Simulation summary

According to HSE, a (11$\bar{2}$0)-oriented Zn$_{3}$HgSTe$_{3}$ surface (P3m1, No. 156) (slab thickness = 6.4 Å) has a calculated bandgap energy of 2.47 eV.

According to GGA-PBEsol, Y$_{4}$SeS$_{2}$ (R$\bar{3}$m, No. 166) has a compression modulus of 78 GPa.

At the B3LYP level, AuRbO (I4/mmm, No. 139) shows a shear modulus (VRH average) of 10.86 GPa, a Young's modulus (Voigt–Reuss–Hill average) of 28.58 GPa, an elastic modulus C$_{11}$ of 47.82 GPa, an elastic modulus C$_{12}$ of 19.45 GPa, an elastic modulus C$_{13}$ of 14.36 GPa and an elastic modulus C$_{33}$ of 42.43 GPa.

According to r²SCAN, NiRhVTa$_{5}$ (Pmm2, No. 25) has a shear sound speed (polycrystalline) of 2.703 km s⁻¹ and a Θ$_{D}$ (elastic) of 356.2 K.

According to r²SCAN, Zn$_{5}$Au$_{2}$Rh (Fmmm, No. 69) has a calculated bandgap energy of 0.00 eV.

According to HSE, the (100) surface of Ir3CuZn4 (I4/mmm) (6.3 Å film) (remark: doubtful: it includes the strain energy of another functional's geometry) has a surface energy γ of 1.78 J m-2.

According to r2SCAN+rVV10, a scandium-on-antimony substitution in SnSb$_{2}$Te$_{4}$ (R$\bar{3}$m, No. 166) (sublattice concentration 1/8) has a substitutional energy of -3.18 eV.

According to rVV10, S substituting for Te (site 1 of 2) in SnTe2 (P63mc) (1 in 16) (remark: doubtful: it relaxed to a cell whose proportions differ from the given one's by over 8%) has a substitutional energy of -0.27 eV.

At the r2SCAN+D3(BJ) level, a (100)-oriented AuNb surface (Cmme, No. 67) (slab thickness = 5.4 Å) shows a calculated bandgap energy of 0.00 eV.

At the HSE12s level, a neutral copper vacancy (site 2 of 2) in Cu$_{6}$Mg$_{6}$Ca (C2/m, No. 12) (26 atoms per supercell) shows a mean density of states in a window of roughly ±0.4 eV centred on E$_{F}$ of 0.354 states/eV per atom.

According to BLYP, a (110)-oriented HgPd surface (P2$_{1}$3, No. 198) (slab thickness = 11.0 Å) has a work function of 3.80 eV.

At the PET-MAD-S 1.6 (machine-learned potential) level, PtIr$_{3}$Sr$_{4}$Si$_{4}$ (I$\bar{4}$2m, No. 121) shows a shear modulus (VRH average) of 22.57 GPa, a Young's modulus (Voigt–Reuss–Hill average) of 56.01 GPa, a highest zone-center phonon frequency of the computed cell of 405.0 cm^-1 and a ν$_{H}$ of 0.241.

At the vdW-DF-C09 level, SiS$_{2}$ (P2$_{1}$/c, No. 14) shows a calculated largest spacing between adjacent energy levels near the Fermi level of 2.892 eV and a calculated E$_{LUMO}$ − E$_{HOMO}$ of 2.892 eV.

At the HISS level, a (0001)-oriented MnSr$_{3}$N$_{3}$ surface (P6$_{3}$/m, No. 176) (slab thickness = 5.2 Å) shows a largest atomic spin magnetic moment of 0.893 Bohr magnetons.

At the r2SCAN+SOC level, a (100)-oriented Zn$_{3}$Pd surface (I4/mmm, No. 139) (slab thickness = 9.2 Å) shows a work function of 4.45 eV.

At the r²SCAN level, InAlGaScN$_{4}$ (Pm, No. 6) shows a highest zone-center phonon frequency of the computed cell of 702.0 cm^-1 and a mixing enthalpy with respect to Pm ScGaAl$_{2}$N$_{4}$ and Pm ScGaIn$_{2}$N$_{4}$ of 51.27 meV per atom.

At the DD-RSH-CAM level, a neutral manganese self-interstitial in MnCaF$_{6}$ (R$\bar{3}$, No. 148) (32 atoms per supercell) shows a calculated E$_{LUMO}$ − E$_{HOMO}$ of 3.558 eV, a total magnetic moment per cell of 19 Bohr magnetons and a largest atomic spin magnetic moment of 4.437 Bohr magnetons.

At the GGA-PBEsol level, a palladium-on-iridium substitution (site 3 of 3) in Ga$_{3}$Ir$_{4}$ScLa$_{2}$ (C222, No. 21) (sublattice concentration 1/12) shows a mean density of states in a window of roughly ±0.4 eV centred on E$_{F}$ of 0.585 states/eV per atom.

According to GGA-PBEsol, MoWB4 (Cm) has a mean density of states in a window of roughly ±0.4 eV centred on E$_{F}$ of 0.287 states/eV per atom.

According to LDA, a (11$\bar{2}$0)-oriented CaHSBr surface (P6$_{3}$mc, No. 186) (slab thickness = 4.3 Å) has a calculated bandgap energy of 4.04 eV.

At the LDA level, a neutral hafnium vacancy (6-fold site) in Hf$_{3}$Si$_{2}$ (P4/mbm, No. 127) (30 atoms per supercell) shows a mean density of states in a window of roughly ±0.4 eV centred on E$_{F}$ of 0.672 states/eV per atom.

According to r²SCAN, Cu substituting for Ni (site 2 of 7) in PtNi7Ge5Si3 (Pm) (1 in 14) has a substitutional energy of 1.07 eV.

At the GGA-PBEsol level, Cd3Zn3STe5 (P1) shows a calculated largest spacing between adjacent energy levels near the Fermi level of 0.598 eV and a calculated E$_{LUMO}$ − E$_{HOMO}$ of 0.598 eV.

At the HSE level, a sheet of MoWS$_{2}$Te$_{2}$ (remark: doubtful) shows an EA of 3.19 eV.

According to HSE, the (10-10) surface of CsVMo2O8 (P-3m1) (14.7 Å film) has a magnetization M of 0.17 Bohr magnetons per atom.

According to GGA-PBEsol, a (10$\bar{1}$1)-oriented Zr$_{3}$Y surface (P6$_{3}$/mmc, No. 194) (slab thickness = 7.7 Å) has a mean density of states in a window of roughly ±0.2 eV centred on E$_{F}$ of 1.145 states/eV per atom.

According to HSE, a (11$\bar{2}$0)-oriented Ni$_{2}$PdCo$_{3}$ surface (P3m1, No. 156) (slab thickness = 3.8 Å) (remark: doubtful: the cells may be in different spin or electronic states, so their differences needn't come from the stated change) has a mean density of states in a window of roughly ±0.2 eV centred on E$_{F}$ of 0.241 states/eV per atom and a spin polarization ratio near the Fermi energy of -0.95 %.

According to HISS, a sheet of CrI$_{3}$ (R$\bar{3}$, No. 148) (1L) has an IP of 6.71 eV.

According to WC, a neutral fluorine vacancy (4-fold site) in NbNaRb$_{2}$OF$_{5}$ (I4mm, No. 107) (30 atoms per supercell) (remark: doubtful: the average over energy may be far from the value at the Fermi level itself, and can even change the other way) has a mean density of states in a window of roughly ±0.4 eV centred on E$_{F}$ of 0.366 states/eV per atom.

At the PBEsol+D3(BJ) level, a sheet of SiP (R3m, No. 160) (2-layer stack) shows a calculated direct band gap of 1.772 eV. When bulk SiP (Cmc21) is measured, the band gap is 1.71 eV.

According to GGA-PBEsol, a bismuth-on-platinum substitution (site 5 of 5) in ordered PtSe$_{1.8}$Te$_{0.2}$ (P1, No. 1) (sublattice concentration 1/10) (remark: doubtful: it includes the strain energy of another functional's geometry) has a substitutional energy of 1.39 eV.

According to MACE-MPA-0 (machine-learned potential), NbTa$_{3}$Ga$_{4}$O$_{16}$ (C2, No. 5) has a volume per atom of 11.0 Å³/atom.